DFT results

formula  lab value  functional  volume [Å³ per atom]
cubic AlSb  volume 28.86 Å³/atom (diffraction)  revTPSS  29.5